Computed values

crystal  symmetry  case  method  remark  result  lab value
delafossite PdCoO$_{2}$  R$\bar{3}$m  sheared by +1.2% between the [11$\bar{2}$0] and [1$\bar{1}$00] axes  r²SCAN  -  electron-phonon resistivity at 300 K 4.8 μΩ-cm  unstrained PdCoO2 (R-3m): resistivity 1070 μΩ cm (single crystal, along c, 300 K)
magnesium cadmium mercury sulfide (MgCd$_{2}$HgS$_{4}$)  I$\bar{4}$2m  -  PBEsol  without LO-TO splitting  ω$_{max}$(Γ) 342 cm^-1  -
intermetallic PdGaAl  F$\bar{4}$3m  -  vdW-DF3-opt2  -  computed electronic band gap 0.00 eV  -
CuAg$_{3}$Ge$_{2}$S$_{4}$Te$_{2}$  P1  -  r²SCAN  -  avg. distance from Cu to its 4 NNs 2.380 angstrom  -
Sn$_{2}$SiS$_{2}$Se$_{4}$  P3m1  -  PET-OMAD-S+D3(BJ) (machine-learned potential)  -  wavenumber of the lowest-lying optical phonon at the Brillouin zone centre (negative if imaginary) 28.00 cm^-1  -
CuSiP$_{2}$  I$\bar{4}$2d  -  r2SCAN+SOC  -  formation energy from the elements -0.18 eV per atom  -
In$_{3}$Al$_{3}$N$_{2}$As$_{4}$  P3m1  -  PBEsol  -  elastic modulus C$_{33}$ 158.0 GPa; elastic modulus C$_{44}$ 29.00 GPa; Poisson's ratio from the Hill-averaged bulk and shear moduli 0.306; Vickers hardness H$_{V}$ from an empirical formula 5.310 GPa; longitudinal sound velocity v$_{l}$ (polycrystalline) 5.016 km/s; transverse elastic wave velocity in the polycrystal 2.654 km/s  -
sodium gallium tin oxide (NaGaSnO$_{4}$)  I$\bar{4}$  -  PBEsol  -  wavenumber of the lowest-lying optical phonon at the Brillouin zone centre (negative if imaginary) 137.0 cm^-1; relative permittivity ε$_{r}$ (electronic contribution, averaged over directions) 3.207; Tr(κ$_{L}$)/3 at room temperature 3.438 W/mK; κ$_{L}$ (⊥ c, 300 K) 3.663 W/mK; lattice thermal conductivity parallel to c (300 K) 2.990 W/mK; isotopically pure lattice thermal conductivity κ$_{pure}$ at room temperature, averaged over x, y and z 3.452 W/mK  -
Ga6AlP3As4  R3m  -  PET-OMAD-S (machine-learned potential)  without LO-TO splitting  ω$_{max}$(Γ) 371 cm^-1  -
titanium sulfide (Ti$_{3}$S)  R$\bar{3}$c  -  MACE-MPA-0 (machine-learned potential)  without LO-TO splitting  ω$_{max}$(Γ) 425 cm^-1  -
yttrium osmium aluminum boride (YOs$_{2}$Al$_{2}$B)  P4/mmm  -  PBEsol+SOC  -  D(E) averaged from about 0.2 eV below to about 0.2 eV above E$_{F}$ 0.415 states/eV per atom  -
Mg2LaAgF8  I4/mmm  -  PBEsol  -  wavenumber of the lowest-lying optical phonon at the Brillouin zone centre (negative if imaginary) -178.7 cm^-1; relative permittivity ε$_{r}$ (electronic contribution, averaged over directions) 2.625; zero-frequency electronic refractive index (directional average) 1.620; Δn (n$_{e}$ − n$_{o}$) 0.014  -
intermetallic Ta$_{2}$Zr$_{2}$Ru  I4/mmm  -  MACE-MPA-0 (machine-learned potential)  without LO-TO splitting  ω$_{max}$(Γ) 179 cm^-1  -
cadmium indium aluminum telluride (CdInAlTe$_{4}$)  I$\bar{4}$  -  HSE06  -  formation energy from the elements -0.56 eV per atom  -
Ga$_{5}$PAs$_{3}$Sb  Imm2  -  GFN1-xTB (tight binding)  -  atomic volume 24.6 Å³/atom  -
intermetallic Cd$_{2}$Zr$_{2}$Zn  I4/mmm  -  PET-MAD-S 1.6 (machine-learned potential)  -  atomic volume 20.0 Å³/atom  -